Calculated properties

Task: estimate the PBEsol result for orthorhombic Au2Cs3I (No. 71).
Answer: mean atomic volume 49 Å^3/atom

Q: What does HSE06 give for cubic GaCo2Fe (No. 225)?
A: The mean atomic volume is 12 Å^3/atom.
In experiments on GaCo2Fe (Fm-3m), the volume is 11.80 Å³/atom (diffraction).

Q: What does PBEsol give for tetragonal Pb4CGe3 (No. 115)?
A: The mean atomic volume is 28 Å^3/atom.

Task: estimate the PBEsol result for tetragonal Zn2TiZrSi4 (No. 99).
Answer: mean atomic volume 15 Å^3/atom

Task: estimate the r2SCAN+rVV10 result for tetragonal Al5CuY (No. 123).
Answer: mean atomic volume 18 Å^3/atom

Q: What does r2SCAN give for monoclinic CdRuBa2O6 (No. 12)?
A: The mean atomic volume is 14 Å^3/atom.

Task: estimate the AM05 result for rhombohedral IrBaF6 (No. 166).
Answer: mean atomic volume 15 Å^3/atom
In experiments on IrBaF6 (R-3), the volume is 14.38 Å³/atom (293 K, diffraction).

Q: What does HSE06 give for tetragonal InHfSe (No. 129)?
A: The mean atomic volume is 21 Å^3/atom.

Task: estimate the PBEsol result for triclinic GaPTe2Se2 (No. 1).
Answer: mean atomic volume 28 Å^3/atom

Q: What does PBEsol give for cubic InTi7N2 (No. 225)?
A: The mean atomic volume is 14 Å^3/atom.

Task: estimate the WC result for orthorhombic SnBaSSe (No. 25).
Answer: mean atomic volume 31 Å^3/atom

Task: estimate the MS0 result for trigonal Ni2LaMgP2 (No. 164) (ε_biax = -1% in the (11-20) plane).
Answer: mean atomic volume 16 Å^3/atom

Task: estimate the HSE06 result for orthorhombic Mo2NbSi6 (No. 21).
Answer: mean atomic volume 14 Å^3/atom

Q: What does PET-MAD-S 1.6 (machine-learned potential) give for Hg4S3Se (P3m1)?
A: The mean atomic volume is 27 Å^3/atom.

Task: estimate the r2SCAN result for tetragonal NiMoTi2 (No. 123).
Answer: mean atomic volume 15 Å^3/atom

Task: estimate the OFR2 result for ScTaC2 (R3m).
Answer: mean atomic volume 12 Å^3/atom

Task: estimate the PBEsol result for hexagonal GaPt2Al4Ge (No. 187).
Answer: mean atomic volume 16 Å^3/atom

Q: What does r2SCAN give for monoclinic GaAlIn2P2Sb2 (No. 8) (ε_biax = -0.8% in the (010) plane)?
A: The mean atomic volume is 27 Å^3/atom.

Q: What does PET-OMat-S+D3(BJ) (machine-learned potential) give for cassiterite (SnO2) (ε_biax = -3.6% in the (100) plane)?
A: The mean atomic volume is 12 Å^3/atom.
Measurements on unstrained SnO2 (P42/mnm) find a volume of 11.91 Å³/atom (diffraction).

Q: What does r2SCAN give for orthorhombic HgMg2STe2 (No. 44)?
A: The mean atomic volume is 31 Å^3/atom.

Q: What does HISS give for wurtzite-kesterite ZnAg2SiS4?
A: The mean atomic volume is 21 Å^3/atom.

Task: estimate the LAK result for cubic AlIrMnTa (No. 216) (+0.75% [111] uniaxial strain).
Answer: mean atomic volume 14 Å^3/atom

Q: What does PET-OMat-S (machine-learned potential) give for tetragonal SnIn2Au (No. 119)?
A: The mean atomic volume is 24 Å^3/atom.

Task: estimate the PBEsol result for cubic HgMg3S4 (No. 215) (-2.25% [001] uniaxial strain).
Answer: mean atomic volume 23 Å^3/atom